[DFT-r2SCAN] As2S3 [P4132]: mean atomic volume = 44 A^3/atom [observed: As2S3 (P21/c): volume 23.38 Å³/atom (diffraction)]